{"compound": "TbTe", "space_group": "Fm-3m", "system": "-1% biaxial strain in the (110) plane", "method": "MACE-MPA-0 (machine-learned potential)", "cell volume per atom [A^3/atom]": 29, "lab value": "unstrained TbTe (Fm-3m): volume = 28.89 Å³/atom (diffraction)"}
{"compound": "Mg2TiSiN4", "space_group": "Pmn2_1", "system": "under biaxial strain of +0.5% in the (001) plane", "method": "DFT-HSE06", "theoretical direct gap Eg,dir [eV]": 4.364, "ΔE vs. the undeformed cell [meV per atom]": 0.488, "mean in-plane normal stress in the tension-positive convention [GPa]": 1.496}
{"compound": "GeH3Cl", "space_group": "Cmc21", "system": "-2% biaxial strain in the (001) plane", "method": "DFT (LDA)", "remark": "doubtful", "directional harmonic mean hole mass ⟨1/mh*⟩⁻¹ [m0]": 1.539}
{"compound": "AcRuCoO6", "space_group": "P312", "system": "under biaxial strain of -2% in the (10-10) plane", "method": "DFT-PBEsol", "net spin moment [μ_B/atom]": 0.2}
{"compound": "AgLiCdSiSe4", "space_group": "I-4", "method": "PBE0", "theoretical direct gap Eg,dir [eV]": 2.933}
{"compound": "KNaBeGeBr6", "space_group": "R3", "method": "DFT-PBEsol", "directional harmonic mean hole mass ⟨1/mh*⟩⁻¹ [m0]": 2.621}
{"compound": "NaGaP", "space_group": "C2/m", "method": "DFT-PBEsol", "G_Hill [GPa]": 19.33, "modulus of elasticity (Hill average) [GPa]": 50.25, "ν_VRH": 0.300, "longitudinal sound speed in the polycrystalline material [km s⁻¹]": 4.568, "polycrystalline transverse sound velocity [km s⁻¹]": 2.443}
{"compound": "MgBeCd2Te4", "space_group": "P3m1", "method": "PBEsol+D3(BJ)", "electron effective mass [m0]": 0.11}
{"compound": "LiAgGeN2", "space_group": "P-4m2", "method": "DFT (LDA)", "N(E) within ~0.2 eV of EF [states/eV per atom]": 0.152, "G_Hill [GPa]": 56.33, "modulus of elasticity (Hill average) [GPa]": 146.2, "second-order elastic constant C11 [GPa]": 215.1, "second-order elastic constant C12 [GPa]": 87.45, "second-order elastic constant C13 [GPa]": 77.99}
{"compound": "Ag2HgSiSTe3", "space_group": "Cm", "method": "MACE-MPA-0+D3(BJ) (machine-learned potential)", "formation energy per atom [eV/atom]": -0.1}
{"compound": "Ni2SbAsO8", "space_group": "Imm2", "method": "DFT-HSE06", "remark": "doubtful", "theoretical band gap [eV]": 1.7}
{"compound": "La2BiTe", "space_group": "Cmme", "method": "PET-MAD-S 1.6 (machine-learned potential)", "cell volume per atom [A^3/atom]": 35}